Computed values

Compound & Symmetry & Theory & Remark & Calculated band gap [eV] & measured \\
\hline
MoO8Sb2 & P21 & HSE06 hybrid DFT & - & 2.72 & - \\
Ag8Cd3Ge4MnSe8Te8 & C2 & HSE06 hybrid DFT & - & 0.80 & - \\
BiInLi4O6 & P2/c & G0W0 with spin-orbit coupling & - & 2.72 & - \\
Ge2O12SSe3 & R-3 & HSE06 hybrid DFT & - & 4.67 & - \\
AuBCu5Ge5O18 & P1 & r2SCAN+U & - & 1.79 & - \\
Cu3Lu3Sb4 & I-43d & r2SCAN meta-GGA & - & 0.52 & - \\
molybdite (molybdic oxide) & - & G0W0 with spin-orbit coupling & - & 3.75 & band gap 2.9 eV (crystalline) \\
HgMgNbO6Tl & R3 & HSE06 hybrid DFT & - & 2.56 & - \\
LaMoN3 & R3c & r2SCAN meta-GGA & - & 1.43 & - \\
lithium strontium germanate (Li2SrGeO4) & I-42m & r2SCAN meta-GGA & - & 4.96 & - \\
LiSm2SbO6 & P21/c & r2SCAN meta-GGA & 4f levels left out & 5.00 & - \\
AuCs3I2 & P4/mmm & HSE06 hybrid DFT & - & 2.92 & - \\
F48InSn7Ti8 & P4/mmm & HSE06 hybrid DFT & - & 1.92 & - \\
Mg9Mn8O25Zn8 & I4/mmm & HSE06 hybrid DFT & - & 2.64 & - \\
aluminium antimonate (AlSbO4) & I41md & HSE06 hybrid DFT & - & 3.46 & - \\
CuAsS2 & Pnma & HSE06 hybrid DFT & - & 1.17 & - \\
Bi2SSe2 & Pnma & HSE06 hybrid DFT & - & 1.33 & - \\
MoO48Te12W3 & P-1 & r2SCANh & - & 3.30 & - \\
CuLi3O8Si2Sr2 & P21212 & HSE06 hybrid DFT & - & 3.74 & - \\
GeSe & Cmcm & HSE06 hybrid DFT & - & 0.79 & GeSe (orthorhombic, Pnma): band gap 1.16 eV \\
CoO4V & I41md & r2SCAN+U & - & 1.27 & - \\
LiFe7Co16Sn7P & R3m & r2SCAN meta-GGA & - & 0.00 & - \\
Fe2MgTi3Zn & Cmmm & r2SCAN meta-GGA & - & 0.00 & - \\
O11Pb2U3 & Cm & DD-r2SCANH with spin-orbit coupling & - & 3.57 & - \\
MoO5Tl4 & I-4 & HSE06 hybrid DFT & - & 2.59 & - \\
BaMgP2Sr & Cmc21 & LAK & - & 1.71 & - \\
InNi2Sb & P-6m2 & r2SCAN+rVV10 & - & 0.00 & - \\
chromium orthoniobate (CrNbO4) & Pbcn & r2SCANh & - & 2.98 & CrNbO4 (alloy, P42/mnm): band gap 2.39 eV (UV-vis diffuse reflectance) \\
γ-phosphorus(V) nitride & - & r2SCAN meta-GGA & - & 3.22 & P3N5 (amorphous): optical gap 5.1 eV (film, approximate value) \\
Ca2CdO3 & Cmcm & HSE06 hybrid DFT & - & 3.07 & - \\
europium difluoride (EuF2) & Pnma & HSE06 hybrid DFT & - & 3.15 & - \\
diarsenic pentoxide (As2O5) & P41212 & DD-r2SCANH with spin-orbit coupling & - & 5.31 & - \\